Task: estimate the B3LYP result for MgNaRbO2 in C2/c (+3% (001) biaxial strain, out-of-plane dimension fixed).
Answer: computed energy band gap 4.19 eV

Task: estimate the r²SCAN result for Au3Cu in Pm-3m (-4.5% uniaxial strain along [111], other dimensions held).
Answer: computed energy band gap 0.00 eV
When unstrained Au3Cu (ordered L1_2, Pm-3m) is measured, the band gap is 0 eV (metallic, no gap).

Task: estimate the LDA result for NiPt3Mo2 in P-6m2.
Answer: computed energy band gap 0.00 eV

Q: What does DD-r²SCANH give for GaCd2AgSe4 in I-4?
A: The computed energy band gap is 1.51 eV.
In the lab, GaCd2AgSe4 (Pmn21) shows a band gap of 1.7 eV (293 K, optical absorption edge).